Simulation summary

According to r²SCAN, rubidium indium selenide (RbInSe) [Cmcm, no. 63] has a GH of 10.97 GPa, a VRH-averaged elastic modulus E of 28.66 GPa, a Poisson's ratio (Hill) of 0.307, a polycrystalline P-wave velocity of 2.938 km/s, a polycrystalline shear wave velocity of 1.551 km/s and a Debye characteristic temperature from elastic data of 159.5 K.
At the PBEsol level, sodium iridium sulfide (NaIrS2) [R-3m, no. 166] shows a heat of formation of -0.7 eV atom⁻¹.
At the SOGGA11 level, Hg4CdSeTe4 [R3m, no. 160] ((11-20) in-plane biaxial strain of +3%) shows a calculated smallest valence-to-conduction band gap at the same k-point of 0.174 eV.
At the PBEsol level, rock-salt NaBr [Fm-3m] (+2% uniaxial strain along [110], other dimensions held) shows a directionally averaged hole effective mass (harmonic mean) of 1.059 m0, a strain energy per atom of 0.577 meV atom⁻¹ and a stress along the uniaxial loading direction (positive for tension) of 0.702 GPa.
At the PET-OMat-S (machine-learned potential) level, TiIrCuAl6 [P4mm] shows a K0 of 97 GPa.
According to EAM (force field), MgAgAl intermetallic [Imma, no. 74] has a highest Γ-point phonon frequency of the simulation cell of 349.2 cm-1.
As measured, SrCu2Ga (R-3m) has a volume of 20.96 Å³/atom (diffraction). At the PBEsol level, SrCu2Ga intermetallic [C2/m, no. 12] shows a mean atomic volume of 20 Å^3/atom.
At the BLYP level, BaLa2Fe intermetallic [R3m, no. 160] shows a N(E) within ~0.2 eV of EF of 0.946 states/eV per atom and a ⟨vF⟩ of 2.327 10⁵ m/s.